{"formula": "KLaTi2O6", "sg": "Amm2", "case": "Se substituting for O (site 3 of 3), 1 in 24", "xc": "evGW@r2SCAN", "calculated largest eigenvalue gap in the neighborhood of the Fermi level [eV]": 4.162, "calculated ε(lowest unoccupied) − ε(highest occupied) [eV]": 4.162}
{"formula": "zinc metavanadate", "sg": "C2", "experiment": "ZnV2O6 (C2/m): band gap 2.09 eV (powder, diffuse reflectance)", "xc": "hybrid DFT (HSE06)", "remark": "doubtful: this method may have relaxed the cell to another structure than the given one", "calculated largest eigenvalue gap in the neighborhood of the Fermi level [eV]": 4.111, "calculated ε(lowest unoccupied) − ε(highest occupied) [eV]": 4.111}
{"formula": "MgHg2ZnTe4", "sg": "R3m", "case": "neutral Hg antisite on the Zn site, 32-atom host supercell", "xc": "HSEsol", "calculated largest eigenvalue gap in the neighborhood of the Fermi level [eV]": 0.597, "calculated ε(lowest unoccupied) − ε(highest occupied) [eV]": 0.597}
{"formula": "Mg2PN3", "sg": "Cmc2_1", "case": "P-site As, As doping level: 8.33%", "experiment": "undoped Mg2PN3 (Cmc21): band gap 5.3 eV (powder, N K-edge X-ray emission and absorption spectroscopy)", "xc": "hybrid DFT (HSE06)", "calculated largest eigenvalue gap in the neighborhood of the Fermi level [eV]": 4.965, "calculated ε(lowest unoccupied) − ε(highest occupied) [eV]": 4.965}
{"formula": "Cu2HgSiS4", "sg": "Pmn21", "case": "Mo substituting for Si, 1 in 4", "xc": "DFT (r2SCAN)", "calculated largest eigenvalue gap in the neighborhood of the Fermi level [eV]": 0.403, "calculated ε(lowest unoccupied) − ε(highest occupied) [eV]": 0.403}
{"formula": "Al3GaSb3As", "sg": "R3m", "xc": "SCAN", "calculated largest eigenvalue gap in the neighborhood of the Fermi level [eV]": 0.479, "calculated ε(lowest unoccupied) − ε(highest occupied) [eV]": 0.479}
{"formula": "CuAl2AsSe2", "sg": "I-4m2", "case": "Se-site Bi, 1 out of 10", "xc": "AK13", "calculated largest eigenvalue gap in the neighborhood of the Fermi level [eV]": 0.903, "calculated ε(lowest unoccupied) − ε(highest occupied) [eV]": 0.604}
{"formula": "γ-indium monoselenide", "case": "Se-site Pt (site 2 of 2), 1 out of 14", "experiment": "undoped InSe (γ, R3m): band gap 1.29 eV", "xc": "r2SCAN+D3(BJ)", "calculated largest eigenvalue gap in the neighborhood of the Fermi level [eV]": 1.025, "calculated ε(lowest unoccupied) − ε(highest occupied) [eV]": 1.025}